{"compound": "CdZnS2", "space_group": "P-4m2", "system": "+1.2% biaxial strain in the (001) plane", "method": "RPBE", "calculated energy band gap [eV]": 1.4}
{"compound": "Ta2TiC3", "space_group": "P-3m1", "method": "DFT-PBEsol", "electron-phonon resistivity at 300 K [uOhm cm]": 16}
{"compound": "tetragonal ordered Ga0.75Al0.25P", "space_group": "#121", "method": "DFT (LDA)", "directionally averaged hole effective mass (harmonic mean) [mₑ]": 0.240}
{"compound": "tetragonal titanium zirconium nitride TiZr2N3", "space_group": "#139", "method": "PET-OMAD-S (machine-learned potential)", "remark": "without LO-TO splitting", "highest optical phonon frequency at Γ [cm^-1]": 616}
{"compound": "griceite (FLi)", "method": "PBE0", "calculated minimum direct band gap [eV]": 12.32, "lab value": "band gap = 14.2 eV"}
{"compound": "zincite (OZn)", "method": "DFT-PBEsol", "bulk modulus K [GPa]": 147, "lab value": "bulk modulus = 143 GPa (hexagonal, polycrystal, 293 K)"}
{"compound": "tetragonal ordered HgSe0.25Te0.75", "space_group": "#115", "method": "Stillinger-Weber (force field)", "cell volume per atom [Å^3/atom]": 32}
{"compound": "sphalerite TeZn", "system": "under biaxial strain of +0.8% in the (001) plane", "method": "DFT-PBEsol", "bulk modulus K [GPa]": 50, "lab value": "unstrained TeZn (F-43m): bulk modulus = 51 GPa"}